1. Sn3GeO8 (space group Immm), -0.8% biaxial strain in the (001) plane: HSE06 volume 11.2 A^3/atom
2. TiSe (titanium monoselenide) (space group P6_3/mmc): LDA volume 16.1 A^3/atom [measured: volume 17.06 Å³/atom (diffraction)]
3. Al4PNSb2 (space group I-42m): PBEsol formation energy from the elements -0.34 eV atom⁻¹
4. Sc4AsSb2Bi (space group P2/m), at 0.5 GPa: HSE06 electronic DOS in a window of about ±0.2 eV centered on the Fermi energy 0.102 states/eV per atom
5. PdIn2F5 (space group P4/mmm), ε_biax = -1% in the (001) plane: r2SCAN RI at 193 nm 1.019, extinction coefficient k at 193 nm 1.286
6. TaMn2S6 (space group C2/m), non-spin-polarized: r2SCAN+D3(BJ) electronic DOS in a window of about ±0.4 eV centered on the Fermi energy 0.898 states/eV per atom, total energy relative to the ferromagnetically initialized calculation 1324 meV per Mn atom
7. LaCaPS (space group R-3m): PET-MAD-S 1.6 (machine-learned potential) bulk modulus 51 GPa
8. Sr2LuInTe4 (space group P2/m), keeping the Sr2LaInTe4 lattice: mBEEF calculated direct band gap 1.084 eV
9. PbS (lead sulfide) (space group P6_3mc), ε_biax = +2% in the (0001) plane: GLLB-SC hole effective mass (harmonic mean over directions) 0.622 m0 [measured: unstrained PbS (Fm-3m): hole mass 0.1 m_e]
10. Al5P2AsSb2 (space group P1): HSE06 relative energy E_rel (reference: Imm2 ordering) -9.661 meV atom⁻¹
11. Mg2Y6N (space group Fm-3m): MACE-MPA-0 (machine-learned potential) volume 26.7 A^3/atom
12. Mn3Al2Si (space group Cmmm): PBEsol electronic DOS in a window of about ±0.2 eV centered on the Fermi energy 0.572 states/eV per atom, spin polarisation in the vicinity of the Fermi level -40.52 %, Voigt–Reuss–Hill shear modulus 86.28 GPa, Hill-averaged Young's modulus 220.2 GPa, max. atomic spin moment m_s 2.086 μB, Poisson's ratio (Voigt–Reuss–Hill average) 0.276
13. Mg2As2O7 (magnesium pyroarsenate) (space group P-1): r2SCAN-L formation energy from the elements -1.95 eV atom⁻¹
14. U4ReOsAl6 (space group P-3m1), +1.5% [0001] uniaxial strain: r2SCAN magnetic moment 0.90 Bohr magnetons per atom
15. CaPb2Te3 (space group I4/mmm): SevenNet-l3i5 (machine-learned potential) bulk modulus 34 GPa
16. WSnSeS3, sheet, on the lattice of WReSeS3: SOGGA workfunction 5.26 eV